{"compound": "tetragonal CdZn4S5", "space_group": "I-4m2", "method": "r²SCAN", "hole eff. mass (directional harmonic avg.) [m_0]": 0.403}
{"compound": "MgZn3O4", "space_group": "P3m1", "system": "-1% uniaxial strain along [0001]", "method": "rigid-ion Morse (force field)", "average volume per atom [Å^3/atom]": 12}
{"compound": "rhombohedral Al5P3As2", "space_group": "R3m", "method": "revPBE+D3(BJ)", "effective mass of electrons [m_0]": 0.33}
{"compound": "rhombohedral Hf2Si3C5", "space_group": "R3m", "method": "MACE-MPA-0 (machine-learned potential)", "formation energy [eV atom⁻¹]": -0.1}
{"compound": "monoclinic HfTi3Si3Ge", "space_group": "Pm", "method": "PET-OMat-S (machine-learned potential)", "formation energy [eV atom⁻¹]": -0.7}
{"compound": "trigonal SnSi3Ge4", "space_group": "P3m1", "system": "[0001]–[1-100] shear strain: +1.5%", "method": "LDA", "mean nearest-neighbour distance [angstrom]": 2.412, "minimum distance from Sn to its nearest neighbors [angstrom]": 2.525, "d_max from Sn to its first coordination shell [angstrom]": 2.575}
{"compound": "W2MoSi6", "space_group": "C222", "method": "GGA-PBEsol", "a-axis length [angstrom]": 4.576, "lattice constant b [angstrom]": 7.934, "c lattice constant [angstrom]": 6.593, "ρ [g/cm3]": 8.771, "mean nearest-neighbour distance [angstrom]": 2.556, "minimum distance from W to its nearest neighbors [angstrom]": 2.571}
{"compound": "L10 NiCu", "space_group": "P4/mmm", "system": "-2.4% biaxial strain parallel to (001), zero out-of-plane strain", "method": "LDA", "average Fermi velocity [10⁵ m/s]": 3.336, "strain energy [meV per atom]": 19.14, "mean in-plane normal stress in the tension-positive convention [GPa]": -13.27}
{"compound": "alpha-MoGe2", "system": "+1.5% (001) biaxial strain", "method": "SevenNet-0 (machine-learned potential)", "average volume per atom [Å^3/atom]": 16, "experiment": "unstrained MoGe2 (Pnma): volume 15.65 Å³/atom (diffraction)"}
{"compound": "monoclinic Ag2In2Sn", "space_group": "Cm", "system": "+1% (100) biaxial strain", "method": "GGA-PBEsol", "average volume per atom [Å^3/atom]": 21}
{"compound": "tetragonal NaMgSb", "space_group": "P4/nmm", "method": "HSEsol", "calculated band gap [eV]": 1.6}
{"compound": "orthorhombic CuBiSCl2", "space_group": "Cmcm", "system": "uniaxial strain ε = -3% along [010]", "method": "MACE-MPA-0 (machine-learned potential)", "remark": "without LO-TO splitting", "highest-frequency Γ mode without LO–TO splitting [cm-1]": 329}
{"compound": "Cd2Zn4S3Te3", "space_group": "Cm", "system": "+3% biaxial strain in the (001) plane, other dimensions held", "method": "r²SCAN", "strain energy [meV per atom]": 16.86, "mean in-plane normal stress in the tension-positive convention [GPa]": 3.295}
{"compound": "phenacite-type Ge3N4", "system": "starting from the P63 structure", "method": "GGA-PBEsol", "average volume per atom [Å^3/atom]": 13}
{"compound": "orthorhombic Te2MoO9", "space_group": "Cmmm", "method": "HSE06@PBE", "calculated smallest direct gap [eV]": 2.579}
{"compound": "trigonal MgCdS2", "space_group": "P3m1", "system": "uniaxial strain ε = -0.5% along [1-100]", "method": "GGA-PBE", "mean transverse normal strain [%]": 0.172}